DFT results

Q: What does MACE-MPA-0+D3(BJ) (machine-learned potential) give for SrLu2HfO6 (R-3)?
A: The bulk elastic modulus is 126 GPa.

Q: What does DFT (PBEsol) give for VRuCoAg (Pmmm) (remark: doubtful)?
A: The bulk elastic modulus is 221 GPa.

Task: estimate the PET-OMat-S (machine-learned potential) result for VFeCoPt (Pmmm).
Answer: bulk elastic modulus 150 GPa

Q: What does MACE-MPA-0 (machine-learned potential) give for SrLi6Zn4 (P-6m2)?
A: The bulk elastic modulus is 23 GPa.

Q: What does PET-OMat-S (machine-learned potential) give for PbCd2ZnSe4 (P1)?
A: The bulk elastic modulus is 32 GPa.

Q: What does PET-OMat-S (machine-learned potential) give for TiNi6Si (P4/mmm)?
A: The bulk elastic modulus is 204 GPa.

Q: What does DFT (PBEsol) give for Na2PdS2 (Cmc2_1)?
A: The bulk elastic modulus is 42 GPa.

Task: estimate the r2SCAN meta-GGA result for RuPt4Ni3 (I4/mmm).
Answer: bulk elastic modulus 221 GPa

Q: What does PET-OMat-S (machine-learned potential) give for Mg3CdPbO6 (R3m)?
A: The bulk elastic modulus is 82 GPa.

Task: estimate the DFT (PBEsol) result for NbRhNi2 (P4/mmm).
Answer: bulk elastic modulus 248 GPa

Q: What does PET-OMat-S (machine-learned potential) give for MgHg3S2Se2 (Fmm2)?
A: The bulk elastic modulus is 46 GPa.

Task: estimate the MACE-MPA-0 (machine-learned potential) result for Cd2SnS3 (C2/m) (C2/m order).
Answer: bulk elastic modulus 63 GPa

Task: estimate the MACE-MPA-0 (machine-learned potential) result for potassium sodium niobate (KNaNb2O6) (Cm) (remark: doubtful).
Answer: bulk elastic modulus 81 GPa
As measured, KNaNb2O6 (alloy, Amm2) has a bulk modulus of 127.7 GPa (resonant ultrasound spectroscopy).

Task: estimate the DFT (PBEsol) result for Sc2PdSi2 (C2/m).
Answer: bulk elastic modulus 125 GPa

Task: estimate the MACE-MPA-0 (machine-learned potential) result for InGaAlTe4 (P-4) (P-4 order with 67% unlike pairs) (remark: doubtful).
Answer: bulk elastic modulus 20 GPa

Task: estimate the SevenNet-0 (machine-learned potential) result for Pd6CoAl2 (Fmmm) (remark: doubtful: it relaxed to a cell whose proportions differ from the given one's by over 8%).
Answer: bulk elastic modulus 146 GPa